Calculated properties

Crystal  Space group  Case  Theory  Remark  Result  measured
tetragonal BaTiO3  P4mm  +2% biaxial strain in (001), no Poisson relaxation  GGA-PBE  -  mean in-plane stress σ∥ (positive = tensile) 6.444 GPa  -
TiVGe2  Pmm2  [001]–[010] shear strain: +0.75%  GGA-PBE  -  average nearest-neighbor distance 2.652 Å; shortest Ti–neighbor distance in the first coordination shell 2.681 Å; longest Ti–X distance (X = first-shell neighbor) 2.946 Å  -
YGa2N3  Immm  -  GGA-PBE  -  hole effective mass mh* harmonically averaged over directions 0.264 mₑ  -
HoCr12B6  R-3m  -  GGA-PBE  4f levels left out  calculated gap between occupied and unoccupied bands at the sampled k-points (may overestimate the band gap, reported as 0 below 0.1 eV) 0.00 eV  -
rock-salt GeSe  -  -  r²SCAN  -  bulk modulus K 62 GPa  GeSe (Pnma): bulk modulus 37.9 GPa
TaNbN2  C2  -  PET-OMat-S+D3(BJ) (machine-learned potential)  -  bulk modulus K 348 GPa  -
RbLiTa2O6  Pmm2  under uniaxial strain of +2% in the [100] direction, other dimensions fixed  GGA-PBEsol  doubtful  hole effective mass mh* harmonically averaged over directions 1.945 mₑ; strain energy 5.627 meV per atom  -
SnMoS2Se2  R3m  -  rev-vdW-DF2  -  ΔHf -0.34 eV per atom  -
GeSb2STe3  -  freestanding sheet, in-plane uniaxial ε = +1.5%, ⊥ shortest lattice translation  GGA-PBE  doubtful  EA 4.56 eV  -
HfFe6Ge6  P6/mmm  -  optB88-vdW  -  magnetization M 0.80 μB/atom  -
eta-MgZn2  P63/mmc  -  PET-OMAD-S (machine-learned potential)  -  average volume per atom 15.9 A^3/atom  volume 16.23 Å³/atom (diffraction)
TaNbC2  R-3m  -  PET-OMat-S (machine-learned potential)  -  bulk modulus K 300 GPa  -
WVN2  P63/mmc  -  GGA-PBE  -  average volume per atom 9.4 A^3/atom  -
AuCuSn2  P3m1  -2% uniaxial strain along [0001]  r²SCAN  doubtful  strain energy 4.277 meV per atom  -
KLaRu2S6  P4/mmm  -  vdW-DF-cx  doubtful: it includes the strain energy of another functional's geometry  ΔHf -0.95 eV per atom  -
In8As5Sb3  Pm  -  PET-MAD-S 1.6 (machine-learned potential)  -  average volume per atom 30.8 A^3/atom  -
ZrPtSi  F-43m  in the unit cell of TiPtSi  optB88-vdW  -  lowest ω_opt(Γ) (< 0 if imaginary) 254.4 cm^-1  -
K2LuAgI6  Fm-3m  -  r²SCAN  -  hole effective mass mh* harmonically averaged over directions 0.491 mₑ  -
Sr2ZrTiO6  Amm2  -  SevenNet-l3i5+D3(BJ) (machine-learned potential)  -  VRH shear modulus G 37.78 GPa; Young's modulus (Voigt–Reuss–Hill average) 103.6 GPa; Poisson's ratio from the Hill-averaged bulk and shear moduli 0.371; longitudinal acoustic velocity (polycrystalline average) 6.057 km/s; polycrystalline transverse sound velocity 2.739 km/s; θD from elastic constants 385.9 K  -
ZrSiO4  F-43m  -  PET-MAD-S 1.6+D3(BJ) (machine-learned potential)  -  VRH shear modulus G 17.71 GPa; Young's modulus (Voigt–Reuss–Hill average) 50.33 GPa; c11 121.8 GPa; c12 98.80 GPa; c44 23.66 GPa  ZrSiO4 (zircon, I41/amd): shear modulus 108.92 GPa (single crystal, 298 K, Hill average from single-crystal elastic constants, ultrasonic pulse), Young's modulus 207 GPa (ceramic, sintered, 5-15% porosity)
RbFeBO3  P2_12_12_1  -  PBE+U  -  average volume per atom 15.3 A^3/atom  -
LiZnSb  P4/nmm  +1% (100) biaxial strain  rev-vdW-DF2  -  average volume per atom 21.6 A^3/atom  -
SnSi9  I-4  in the unit cell of GeSi9  GFN1-xTB (tight binding)  -  hole effective mass mh* harmonically averaged over directions 0.275 mₑ  -
Sr2OSe  R-3m  in the unit cell of Sr2OTe  GGA-PBE  -  average nearest-neighbor distance 2.916 Å; average distance from the Se site to its 6 nearest neighbors 3.142 Å  -